{"formula": "WNb₂", "sg": "P3̄m1", "case": "+1% (0001) biaxial strain", "xc": "DFT (r2SCAN)", "remark": "without LO-TO splitting", "highest zone-center phonon [cm-1]": 215}
{"formula": "Si", "sg": "Ia-3", "case": "at 4.5 GPa", "xc": "EDIP (force field)", "remark": "without LO-TO splitting", "highest zone-center phonon [cm-1]": 547, "measured": "Si (diamond cubic, Fd-3m) at ambient pressure: highest zone-centre phonon 520 cm⁻¹ (single crystal, micro-Raman)"}